In the lab, unstrained CuInSe2 (I-42d) shows a volume of 24.26 Å³/atom (diffraction).
Q: What does DFT-PBEsol give for chalcopyrite copper indium diselenide (+2.4% biaxial strain parallel to (100))?
A: The volume per atom is 24.5 Å³ per atom.

Q: What does PBE+U give for cubic IrMn₃F₁₂ (Im3̄m, cubic)?
A: The formation energy per atom is -2.50 eV/atom.

Q: What does vdW-DF2 give for rhombohedral ordered CdS₀.₅Se₀.₅ (R3m, rhombohedral) (remark: doubtful: the gap is so narrow that the bands may be inverted)?
A: The direction-averaged hole mass mh (harmonic mean) is 0.123 m₀.

Task: estimate the DFT-PBE result for monoclinic WPdGe₂ (P2₁, monoclinic).
Answer: W-site bond length averaged over the 13 nearest neighbours 2.879 Å

Q: What does PBE0@PBE give for tetragonal ordered In₀.₅Ga₀.₅YN₂ (P4̄2m, tetragonal) (+0.75% biaxial strain parallel to (100))?
A: The calculated Eg is 2.22 eV.

Q: What does PBE+D3(BJ) give for 1T-platinum diselenide (-3% equibiaxial strain in (0001), other strain components zero)?
A: The DOS within ~0.2 eV of EF is 0.259 states/eV per atom, the Fermi velocity averaged over the Fermi surface is 5.011 10⁵ m/s, the energy relative to the unstrained structure is 30.77 meV/atom and the average in-plane stress (σxx + σyy)/2 (tensile > 0) is -8.533 GPa.

As measured, unstrained H2O (I41/amd) has a volume of 6.20 Å³/atom (diffraction).
Task: estimate the PBE+D3(BJ) result for ice VIII (water) (+0.5% biaxial strain parallel to (001)).
Answer: volume per atom 6.3 Å³ per atom

Q: What does r2SCANh give for trigonal SrCd₂As₂ (P3̄m1, trigonal) (+2% uniaxial deformation along [11̄00])?
A: The calculated Eg is 1.14 eV.

Q: What does PW91 give for trigonal Zn₃S₂Se (P3m1, trigonal) (P = 6 GPa)?
A: The volume per atom is 19.6 Å³ per atom.

Q: What does rSCAN give for trigonal Ta₂NbGe₃ (P3̄m1, trigonal)?
A: The volume per atom is 18.0 Å³ per atom.

Q: What does DFT-PBEsol give for ReO3-type tungsten(VI) oxide (-1% uniaxial deformation along [110]) (remark: without LO-TO splitting)?
A: The highest Γ-point phonon frequency is 580 cm-1.

Task: estimate the HSE06@PBE result for monoclinic ordered GeS₀.₁₂₅Se₀.₈₇₅ (Cm, monoclinic) (-0.75% uniaxial deformation along [010]).
Answer: calculated Eg 1.29 eV